Crystal; Symmetry; Case; Method; Result; measured
AgSbF6; R-3; -; r²SCAN+rVV10; mean atomic volume 14.8 Å3/atom; AgSbF6 (Ia-3): volume = 14.93 Å³/atom (diffraction)
Cu2Rb3Cl7; Ccce; -; r²SCAN+rVV10; magnetic moment 0.00 μB/atom; -
alpha-CsCl; Pm-3m; -; HSE06; computed band gap 6.53 eV; band gap = 8.3 eV
Sn3Fe5; Cmcm; -; r2SCAN; "density 8.51 g/cm³; energy above the convex hull of competing phases 113 meV atom⁻¹; cohesive energy 4.03 eV/atom; DOS at E_F 0.35 per eV per atom"; -
ReWB; P6222; no spin; r2SCAN; computed band gap 0.00 eV; -
C15b Ni4MgLu; -; -; PBEsol; ΔH_f -0.41 eV/atom; -
Li2GeO3; Cmc21; -; HSE06; magnetic moment 0.00 μB/atom; -
ZnLi2B2O5; Cm; -; r2SCAN; computed band gap 4.43 eV; -
CoZrCaSi; Pmc21; -; r2SCAN; magnetic moment 0.00 μB/atom; -
Sn4AgCs3; Pmmn; -; HSE06; computed direct band gap 1.44 eV; -
Rh7Mn5Te2; R-3m; -; r²SCAN with spin-orbit coupling in second variation; "magnetocrystalline anisotropy constant K (r2SCAN) 0.30 MJ/m³; MCA energy per magnetic site at the r²SCAN level 0.033 meV; orbital magnetic moment of the most magnetic atom (r2SCAN) 0.010 Bohr magnetons"; -
α-Bi2O3; -; no spin; r2SCAN; mean atomic volume 17.0 Å3/atom; Bi2O3 (P21/c): volume = 16.47 Å³/atom (diffraction)
CoB2O3F2; Cm; -; r²SCAN+rVV10; ΔH_f -2.46 eV/atom; -
OsSbAs; P212121; -; r2SCAN; "G-modulus 112 GPa; modulus of elasticity 270 GPa"; -
Mn7O8; C2; -; r²SCAN+U; "density 4.36 g/cm³; energy above the convex hull of competing phases 184 meV atom⁻¹"; -
PbIF; P4/nmm; -; r²SCAN+rVV10; "density 7.43 g/cm³; energy above the convex hull of competing phases -15 meV atom⁻¹; cohesive energy 3.50 eV/atom"; -
LiBe4AlN4; P2/c; -; r2SCAN; magnetic moment 0.00 μB/atom; -
CrAlNaF6; C2/c; -; r²SCAN+U; mean atomic volume 12.4 Å3/atom; -
Pd2MgEu; P63/mmc; -; PBE; ΔH_f -0.67 eV/atom; -
BeCaSi; P63/mmc; -; r²SCAN+rVV10; magnetic moment 0.00 μB/atom; -
ordered TlI0.5Br0.5; I41/amd; -; HSE06; computed band gap 2.72 eV; -
FeMnTl3Se4; P1; -; r2SCAN; ΔH_f -0.56 eV/atom; -
YNaK2P2; P-4m2; -; r2SCAN; "density 2.42 g/cm³; energy above the convex hull of competing phases 45 meV atom⁻¹; cohesive energy 3.13 eV/atom"; -
ScB3O6; P63/m; -; DD-r²SCANH; DD-r2SCANH minimum direct gap minus fundamental gap 0.00 eV; -